Calculated properties

PET-OMat-S (machine-learned potential) run on K3TeF (Pm-3m), -1.2% biaxial strain in the (001) plane finished: volume = 29.7 Å³/atom
SevenNet-0 (machine-learned potential) run on InAl₄BN₆ (P3m1, trigonal) finished: volume = 10.7 Å³/atom
CHGNet 0.3.0 (machine-learned potential) run on Ca₂TiSnO₆ (P4/mmm, tetragonal) finished: volume = 12.6 Å³/atom
GGA-PBEsol run on Ca₂Mg₂OF₆ (Pmmn, orthorhombic), under biaxial strain of -1% in the (001) plane finished: volume = 12.2 Å³/atom
GGA-PBE run on VSnO₄ (Pnc2, orthorhombic) finished: volume = 11.2 Å³/atom
PET-OMat-S (machine-learned potential) run on Ru6CoNiSi4 (Pm) finished: volume = 12.7 Å³/atom
DFT-LDA run on SnBiSbSe4 (R3m) finished: volume = 25.4 Å³/atom
MACE-MPA-0 (machine-learned potential) run on Zr₂PbO₃ (P6̄m2, hexagonal) (remark: doubtful: it relaxed to a cell whose proportions differ from the given one's by over 8%) finished: volume = 17.2 Å³/atom
GGA-PBEsol run on LaCuSTe (P2₁/c, monoclinic), under biaxial strain of +0.75% in the (010) plane finished: volume = 22.8 Å³/atom; vs measured: unstrained LaCuSTe (P21/c): volume = 23.46 Å³/atom (153 K, diffraction)
GGA-PBEsol run on Ta₂WMo₂ (Fmmm, orthorhombic), under biaxial strain of +3% in the (001) plane finished: volume = 16.8 Å³/atom
MACE-MPA-0 (machine-learned potential) run on Y2InGaO6 (P-6m2), +2% biaxial strain in the (0001) plane finished: volume = 14.0 Å³/atom
GGA-PBEsol run on Ba₄Zr₃SnO₁₂ (P4/mmm, tetragonal), under biaxial strain of -2% in the (001) plane finished: volume = 14.0 Å³/atom